Calculated properties

## Ti2Ga [P6_3/mmc]
OFR2 results
site-resolved spin magnetic moment of Ti: 0.00 μ_B

## szomolnokite (FeSO4·H2O) [C2/c]
DFT-PBEsol results
atomic volume: 10.1 Å³/atom
measured: volume = 10.12 Å³/atom (298 K, diffraction)

## BaZnF4 [Cmc21]
optB88-vdW results
lattice parameter a: 4.248 Å
unit-cell parameter b: 14.528 Å
unit-cell parameter c: 5.836 Å
measured: a = 4.197, b = 14.551, c = 5.842 Å (200 K, diffraction, on the paper's own axes)

## CsYCdSe3 [Cmcm]
SCAN results
heat of formation: -1.57 eV atom⁻¹

## sillenite Bi12GeO20
revPBE results
electronic part of the relative permittivity (ε_el): 5.99

## cubic Laves phase HoPt2
optB86b-vdW results
atomic volume: 18.4 Å³/atom
measured: volume = 18.23 Å³/atom (diffraction)

## KTP-type potassium titanyl arsenate
DFT-HSE06 results
electronic part of the relative permittivity (ε_el): 3.19

## CdSb-type zinc monoantimonide
DFT-PBEsol results
bulk modulus: 57 GPa
measured: bulk modulus = 54.8 GPa (roughly, at 300 K, from ultrasonic elastic constants)

## CsSc(SeO3)2 [Pnma]
DFT-r2SCAN results
cohesion energy: 4.57 eV atom⁻¹

## Ta4AlC3 [P63/mmc]
optB88-vdW results
shear modulus of a randomly oriented polycrystal: 149 GPa
tensile modulus (isotropic): 370 GPa
orientation-averaged Poisson's ratio: 0.239
elastic modulus C11: 438 GPa
elastic modulus C12: 148 GPa
elastic modulus C13: 147 GPa
measured: shear modulus = 132 GPa (β, 413 MAX phase), Young's modulus = 324 GPa (β, 413 MAX phase), Poisson's ratio = 0.23 (β)

## γ′-trinickel aluminide
rev-vdW-DF2 results
site-resolved spin magnetic moment of Ni: 0.26 μ_B
measured: ordered moment = 0.075 μB (cubic Cu3Au type (L1_2), for Ni, magnetisation)

## B2 HfRh
SCAN results
atomic volume: 16.8 Å³/atom
measured: volume = 16.80 Å³/atom (diffraction)

## La10OSe14 [I4_1/acd]
RPBE results
atomic volume: 28.0 Å³/atom
measured: volume = 26.70 Å³/atom (293 K, diffraction)

## HoPO4 [I41/amd]
r2SCAN+D4 results
atomic volume: 11.7 Å³/atom
measured: volume = 11.86 Å³/atom (diffraction)

## manganese distannide (MnSn2) [I4/mcm]
DFT-PBEsol results
atomic volume: 18.8 Å³/atom
measured: volume = 19.94 Å³/atom (157 K, diffraction)

## chromium germanium carbide MAX phase
DFT-PBEsol results
heat of formation: -0.16 eV atom⁻¹